Calculated properties

Crystal; Symmetry; Theory; Atomic volume [Å³ per atom]; lab value
LiInW2O8 (lithium indium tungstate); P2, no. 3; PET-OMat-S (machine-learned potential); 12.2; LiInW2O8 (C2/c): volume 11.47 Å³/atom (293 K, diffraction)
thortveitite (scandium disilicate); C2/m, no. 12; CHGNet 0.3.0+D3(BJ) (machine-learned potential); 11.6; volume 11.47 Å³/atom (diffraction)
ordered W0.75Mo0.25S1.25Se0.75; Pm, no. 6; rev-vdW-DF2; 19.0; -
Si2CGe; R3m, no. 160; PET-OMAD-S (machine-learned potential); 15.0; -
ordered ZnSe0.25S0.75; Cm, no. 8; Stillinger-Weber (force field); 20.7; -
Al3In5N8; Cm; PBE; 13.8; -
AlMn8Nb2Zr; P3m1, no. 156; PBE; 13.1; -
ordered Ta0.5Nb0.5Te4; P422, no. 89; PBE; 30.6; -
WK2Br5Cl; I4mm, no. 107; r²SCAN; 30.3; -
Nb2O5 (niobium pentoxide); Pbam, no. 55; MACE-MPA-0 (machine-learned potential); 17.7; Nb2O5 (C2/c): volume 11.91 Å³/atom (diffraction)
ordered Ga0.5Al0.5P0.5Sb0.5; R3m, no. 160; MACE-MPA-0 (machine-learned potential); 25.2; -
MgZn4O5; I-4; PBE; 12.5; -
IrTaS4; Pmn21, no. 31; PBE+D3(BJ); 18.6; -
β-cristobalite silica; I-42d, no. 122; PET-OMat-S (machine-learned potential); 15.6; SiO2 (P3221): volume 13.03 Å³/atom (diffraction)
SrSbSe2F; P4/nmm, no. 129; r2SCAN+D3(BJ); 23.8; -
SnGe4CSi14; P1, no. 1; PBE; 20.3; -